Calculated properties

Sc2PdAg (P4/mmm) by DFT (r2SCAN) -> shear modulus of elasticity 34 GPa, E 92 GPa
Cu2TcCl6 (R-3, #148) by r2SCAN+rVV10 -> crystal density 3.82 g/cm3, ΔE vs. competing phases -31 meV/atom, E_coh 3.42 eV atom⁻¹
Y8Si7O25(NO3) (Cm, #8) by r2SCAN0 -> crystal density 4.09 g/cm3, ΔE vs. competing phases 77 meV/atom
Ba2SrMoO6 (P2_1/c, #14) by an optimally tuned hybrid (PBE-based) -> optimally tuned α_SR 19.9 %, spread of the Wannier function used for tuning 1.53 Å²
dhcp lanthanum by DFT (r2SCAN) -> crystal density 6.19 g/cm3, ΔE vs. competing phases 0 meV/atom, E_coh 3.93 eV atom⁻¹, density of states at the Fermi level 1.63 per eV per atom [lab value: density 6.19 g/cm³ (α), cohesive energy 427 kJ/mol, or 4.43 eV per atom (enthalpy of atomization)]
scandium tellurate (Sc2TeO6) (P321, #150) by DFT (r2SCAN) -> bulk elastic modulus 168 GPa
AlCrW2O8 (P2/c, #13), neutral missing aluminum atom, Al-rich growth conditions by r2SCAN+U -> E_f 5.12 eV
Ga4SnSb2Se (I-42m) by HSE06+D3 -> V/N 26.8 Å3/atom
A-site-ordered perovskite SrCu3Sn4O12, ion: O, by: vacancy, directions: 3 by a search for hops corrected in HSE06 (with a learned potential, which alone relaxed some or all structures) (remark: here with no correction for the supercell's size) -> HSE06 migration energy for three-dimensional vacancy-mediated O diffusion 0.93 eV
CaLa2In3 (P-3m1) by r2SCAN+rVV10 -> crystal density 6.16 g/cm3, ΔE vs. competing phases 14 meV/atom, E_coh 3.73 eV atom⁻¹, density of states at the Fermi level 0.56 per eV per atom
half-Heusler MnNiSb (F-43m) by DFT (r2SCAN) -> V/N 17.0 Å3/atom [lab value: volume 17.16 Å³/atom (diffraction)]
ditantalum silicide (Ta2Si) (Fddd, #70), (1 3 1) surface by DFT (r2SCAN) -> surface energy σ 2.76 J m-2